Computed values

revPBE+D3 gives chalcopyrite AgGaS2 (I-42d) a sound velocity, longitudinal of 4.08 km s⁻¹, a transverse elastic wave velocity of 1.48 km s⁻¹ and a θ_Debye of 172 K. Experimentally, AgGaS2 (I-42d) has a Debye temperature of 255 K (single crystal). SCAN gives La5Ge3 (P63/mcm) a La spin moment of 0.32 μB. B3LYP gives Ni2MnIn (Fm-3m) a formation enthalpy of -0.24 eV per atom. In experiments on it, the formation enthalpy is -97.99 kJ/mol (298 K, direct reaction calorimetry). revPBE+D3 gives Ruddlesden-Popper strontium orthotitanate (remark: the highest polar mode's) a Γ-point TO mode frequency of 543 1/cm.